Computed values

TM run on hexagonal BaAu3Ga2 (P6/mmm), Hg_Au, 1 in 18 finished: N(E) within ~0.4 eV of E_F = 0.441 states/eV per atom
PBEsol+DMFT run on (110) tetragonal MgNiN surface (P4/mmm), 11.0 Å film finished: largest local d moment surviving at long times in the paramagnet = 0.250 Bohr magnetons, largest instantaneous d-shell moment m_inst = 1.060 Bohr magnetons, quasi-particle mass in units of the bare band mass = 1.686
DFT (LDA) run on Ga4Ge4Te3S (Pm) (remark: doubtful: it includes the strain energy of another functional's geometry) finished: mixing enthalpy with respect to R-3m GaGeTe and R-3m GaGeS = 7.521 meV/atom
r2SCAN+D4 run on triclinic AgSb2F12 (P-1) finished: N(E) within ~0.4 eV of E_F = 0.209 states/eV per atom
DFT-HSE06 run on (10-10) rhombohedral SrCa2MgAu4 surface (R-3m), 4.3 Å film finished: N(E) within ~0.2 eV of E_F = 0.431 states/eV per atom
DFT-r2SCAN run on monoclinic BaBiBO4 (C2/m), O_i×, 42-atom cell finished: theoretical largest energy gap near the Fermi level = 3.396 eV, theoretical HOMO-LUMO energy gap ΔE_HL = 3.396 eV
N12 run on orthorhombic SiGe3C4 (Amm2) finished: polycrystalline P-wave velocity = 8.441 km s⁻¹, v_t (polycrystal) = 5.124 km s⁻¹, Debye temperature from elastic constants = 740.4 K
HSEsol+SOC run on cubic RaTe (Fm-3m) finished: G_VRH = 16.68 GPa, Hill Young's modulus E_H = 42.43 GPa, single-crystal elastic constant C11 = 74.25 GPa, single-crystal elastic constant C12 = 9.40 GPa, single-crystal elastic constant C44 = 10.32 GPa, ν_VRH = 0.272
HISS run on orthorhombic InSbSe3 (Cmc21), nanosheet, 1 layer finished: theoretical band gap = 1.1 eV [expt.: bulk InSbSe3 (Pnma): band gap 0.92 eV (optical measurement)]
DFT-HSE06 run on orthorhombic CdZnSeTe (I212121), Te_Zn×, 32-atom cell finished: theoretical largest energy gap near the Fermi level = 1.292 eV, theoretical HOMO-LUMO energy gap ΔE_HL = 1.292 eV
DFT-r2SCAN run on Ru3Pt3Ag4Cu4 (P-1) finished: formation enthalpy = 0.1 eV/atom
DFT-HSE06 run on Ru2Co5, slab model of the (0001) surface, about 14 Å thick ({111} on the underlying cubic axes), with Cu for the outermost Ru finished: theoretical band gap = 0.0 eV